First-principles data

We ran PET-OMat-S (machine-learned potential) on Ga2Zn2Ca2Sr in R-3m and found that its volume per atom is 26.1 Å^3/atom. We ran r²SCAN on Ni5Ti in Cmmm (under uniaxial strain of -2% in the [001] direction) and found that its a-axis lattice constant is 3.556 Å, its cell length b is 10.65 Å, its unit-cell parameter c is 3.491 Å, its density is 8.572 g/cm^3, its mean nearest-neighbor separation is 2.470 Å and its shortest center-to-vertex distance in the Ni coordination polyhedron is 2.458 Å. We ran HSE on SrScGa in P4/nmm and found that its volume per atom is 29.0 Å^3/atom. When HgCu2GeS2Te2 in Fmm2 is calculated with HSE, the formation energy per atom is -0.27 eV atom⁻¹. We ran AM05 on SnO2 (tin dioxide) in Fddd and found that its volume per atom is 14.4 Å^3/atom. In experiments on SnO2 (P42/mnm), the volume is 11.91 Å³/atom (diffraction). When Ti2N in P-3m1 (+3.6% shear strain between [11-20] and [1-100]) is calculated with DFT-LDA (remark: without LO-TO splitting), the highest optical phonon frequency at Γ is 642 1/cm. We ran PET-OMat-S (machine-learned potential) on MgPt4Ba in F-43m and found that its minimum optical phonon frequency ω_min at the Γ point (imaginary modes negative) is 62.74 1/cm. When ScNbW4 in F-43m is calculated with r²SCAN, the volume per atom is 17.8 Å^3/atom. We ran GGA-PBEsol on AlPtTiLi in F-43m and found that its GH is 89.38 GPa, its polycrystalline Young's modulus (Hill) is 223.0 GPa, its C11 is 216.9 GPa, its C12 is 112.0 GPa and its C44 is 127.7 GPa. When Na2CsAs in R3m is calculated with MS-B86bl, the formation energy per atom is -0.35 eV atom⁻¹. We ran WC on Sc2C (discandium carbide) in P-3m1 ((0001) in-plane biaxial strain of +1%, no out-of-plane cell relaxation) and found that its density of states N(E) averaged over approximately EF ± 0.2 eV is 0.953 states/eV per atom, its average Fermi velocity is 2.089 10⁵ m/s, its elastic strain energy is 2.790 meV/atom and its direction-averaged in-plane stress σip (positive for tension) is 2.424 GPa. When GaAlPSb in Cc is calculated with AK13, the harmonic average of the effective mass of holes over crystal directions is 0.309 mₑ.